We ran r2SCAN+rVV10 on NaBiMn2O6 [R3] and found that its net spin moment is 0.00 μ_B/atom.

When AgCs2F6K (Fm-3m) is measured, the volume is 19.31 Å³/atom (diffraction). We ran r2SCAN on double perovskite AgCs2F6K and found that its volume per atom is 19.5 Å^3/atom.

We ran PBE on BaCrO4 [I41/a] and found that its net spin moment is 0.00 μ_B/atom.

We ran HSE06 on ordered Mg0.5Zn0.5HfN2 [Pm, monoclinic] and found that its calculated energy gap is 3.35 eV.

We ran PBEsol+DMFT at 600 K, paramagnetic on MgO4Ti2 [R3m, rhombohedral] (double counting: following, kelvin: 600) and found that its Eg (DMFT, paramagnetic) is 0.0 eV, its m*/m_band (DMFT) is 1.9, its linear specific-heat coefficient γ (DMFT, per f.u.) is 22.6 mJ/(mol K²), its maximum persistent local magnetic moment along one axis in the paramagnetic state (DMFT) is 0.5 μB and its largest unscreened (instantaneous) local moment along one axis within DMFT is 1.36 μB.

When Mn6Ir2N [I4/mmm] is calculated with r2SCAN, the ΔEf is -0.43 eV atom⁻¹.

We ran r2SCANh on Li3O2Tl [P2_1/m, monoclinic] and found that its calculated energy gap is 1.69 eV.

We ran r2SCAN on fluorite-type rhodium dihydride and found that its calculated energy gap is 0.00 eV.

In the lab, FeSbO4 (rutile, P42/mnm) shows a density of 6 g/cm³ (powder). We ran r2SCAN+U on iron antimonate [P2_1/c, monoclinic] and found that its crystallographic density Dx is 6.01 g cm⁻³.

When CaS2Sn [I4_1/amd, tetragonal] is calculated with vdW-DF-cx, the net spin moment is 0.00 μ_B/atom.

When schafarzikite-type As2CoO4 is calculated with r2SCAN+U, the calculated direct gap Eg^dir is 3.00 eV.

When BaS (Fm-3m) is measured, the band gap is 3.78 eV. When CsCl-type barium sulfide is calculated with HSE06, the calculated energy gap is 2.43 eV.

When Ge4Ni4Pr3 [Immm, orthorhombic] is calculated with PBE, the volume per atom is 19.1 Å^3/atom.

We ran r2SCAN+rVV10 on Cd2Si7P7Te2 [P-3] and found that its ΔEf is -0.22 eV atom⁻¹.

When ordered UAs0.5P0.5 [R-3m, rhombohedral] is calculated with r2SCAN, the energy release (−ΔE) for reaction with water ice is 2.06 eV per molecule.

When HgRb2Te [Fm-3m, cubic] is calculated with r2SCAN+rVV10, the calculated energy gap is 2.33 eV.